How well do first-principles methods describe Pd3Pb (Pm-3m)?

Lattice constant a
- calculated, DFT-LDA: 3.999 Å
- calculated, GGA-PBE: 4.111 Å
- calculated, r2SCAN-L: 4.108 Å
- calculated, HSE06 hybrid DFT: 4.065 Å
- calculated, PBE0: 4.065 Å
- calculated, r2SCANh: 4.061 Å
- calculated, GGA-PBEsol: 4.038 Å
- calculated, RPBE: 4.152 Å
- calculated, r2SCAN0: 4.047 Å
- calculated, PBE+D3: 4.052 Å
- calculated, vdW-DF2: 4.279 Å
- calculated, r2SCAN meta-GGA: 4.075 Å
- calculated, SCAN: 4.058 Å
- calculated, revTPSS: 4.036 Å
- lab: 4.021 Å (Cu3Au type, alloy in Pd3Pb + Pd3Pb2 two-phase field, X-ray diffraction)

Volume
- calculated, HSEsol: 16.22 Å³/atom
- calculated, HSE06 hybrid DFT: 16.79 Å³/atom
- calculated, PET-OMat (a learned potential that was trained on PBE), at its own relaxed structure and not DFT's: 17.38 Å³/atom
- calculated, LAK: 18.54 Å³/atom
- calculated, PET-OMATPES (a learned potential that was trained on r2SCAN), at its own relaxed structure and not DFT's: 16.95 Å³/atom
- calculated, GGA-PBE: 17.37 Å³/atom
- calculated, GGA-PBEsol: 16.45 Å³/atom
- calculated, DFT-LDA: 16.01 Å³/atom
- calculated, vdW-DF-cx: 16.58 Å³/atom
- calculated, r2SCAN meta-GGA: 16.87 Å³/atom
- calculated, the RPA on the volume (on r2SCAN's orbitals): 16.54 Å³/atom
- calculated, PBE0: 16.8 Å³/atom
- calculated, optB88-vdW: 17.36 Å³/atom
- calculated, PET-OMAD-S (machine-learned potential): 16.48 Å³/atom
- lab: 16.16 Å³/atom (diffraction)

Density
- calculated, r2SCAN meta-GGA: 12.95 g/cm³
- calculated, GGA-PBEsol: 13.29 g/cm³
- calculated, r2SCAN+rVV10: 13.16 g/cm³
- calculated, GGA-PBE: 12.58 g/cm³
- calculated, DFT-LDA: 13.6 g/cm³
- lab: 13.32 g/cm³ (zvyagintsevite)

Formation energy
- calculated, DFT-LDA: -0.307 eV/atom
- calculated, BEEF-vdW, with its ensemble's spread: -0.288 eV/atom
- calculated, r2SCAN meta-GGA: -0.317 eV/atom
- calculated, PBE0: -0.484 eV/atom
- calculated, optB86b-vdW: -0.288 eV/atom
- calculated, HSE06 hybrid DFT: -0.45 eV/atom
- calculated, the RPA on formation and cohesion (on PBEsol's orbitals): -0.35 eV/atom
- calculated, HSEsol: -0.466 eV/atom
- calculated, r2SCAN+rVV10, corrected for spin-orbit coupling: -0.308 eV/atom
- calculated, MACE-MPA-0 (a learned potential that was trained on PBE), at its own relaxed structure and not DFT's: -0.293 eV/atom
- calculated, vdW-DF: -0.246 eV/atom
- calculated, WC: -0.306 eV/atom
- calculated, RPA@r2SCAN: -0.361 eV/atom
- calculated, GGA-PBEsol: -0.304 eV/atom
- lab: -118.4 kJ/mol, or -0.3068 eV/atom (formation enthalpy, high-temperature direct synthesis calorimetry)
- lab: -118 kJ/mol, or -0.307 eV per atom (formation enthalpy, give or take 0.032, by direct synthesis calorimetry)